Calculated properties

PBE run on ordered PbSe0.5Te0.5(11-20) surface (space group R-3m, No. 166), t_film = 4.4 Å finished: IP = 4.69 eV
r²SCAN run on lanthanum nickel tin hydride LaNiSnH2 (space group P63/mmc, No. 194), (11-20) face, t_film = 4.4 Å finished: vacuum work function = 3.99 eV
HSEsol run on CuPt-ordered Ga0.5Al0.5As(11-20) surface, t_film = 6.1 Å finished: IP = 5.66 eV
PBE run on Hf2CN (space group C2/m, No. 12), substitutional O impurity at the N site (site 1 of 2), doped with 12.5% oxygen (remark: doubtful: the average over energy may be far from the value at the Fermi level itself, and can even change the other way) finished: electronic DOS in a window of about ±0.4 eV centered on the Fermi energy = 0.264 states/eV per atom
HSE06@PBE run on KO3Cl (space group Pnma, No. 62) finished: theoretical E_gap = 7.25 eV [experiment: KO3Cl (P21/m): band gap = 8.0 eV (reflection and photoemission yield spectra)]
PBEsol run on intermetallic Ti2CuAl (space group Pmmm, No. 47), neutral Cu-on-Al antisite defect, periodic cell with 32 atoms finished: electronic DOS in a window of about ±0.4 eV centered on the Fermi energy = 0.980 states/eV per atom
PBEsol run on magnesium cadmium manganese oxide Mg3CdMn2O6 (space group Cm, No. 8) finished: electronic DOS in a window of about ±0.4 eV centered on the Fermi energy = 0.084 states/eV per atom, spin polarisation of the electronic states near the Fermi level = 65.48 %, largest single-site spin moment (m_max) = 4.325 μB
PBE run on Ga4AsBi3 (space group Amm2, No. 38) finished: a = 4.434 Å, lattice constant b = 8.890 Å, lattice constant c = 12.58 Å
r²SCAN run on zirconium tantalum carbide ZrTa4C5 (space group R-3m, No. 166), substitutional Cl impurity at the C site (site 2 of 3), substituted fraction x = 1/20 finished: a = 3.206 Å, lattice constant c = 39.42 Å, average distance from the dopant site to its 6 nearest neighbors = 2.517 Å, relative change in volume per atom = 2.213 %
LDA run on potassium manganese fluoride K2MnF4 (space group I4/mmm, No. 139), (001) face, t_film = 13.1 Å finished: largest single-site spin moment (m_max) = 4.854 μB
LAK run on Hf2Zr3CN4 (space group Cm), neutral Zr vacancy (site 1 of 3), 30-atom cell, from the pure elements (remark: doubtful: it includes the strain energy of another functional's geometry) finished: E_form = 4.51 eV
PBE run on half-Heusler SnAuLu finished: atomic volume = 24.6 A^3/atom [experiment: volume = 23.58 Å³/atom (diffraction)]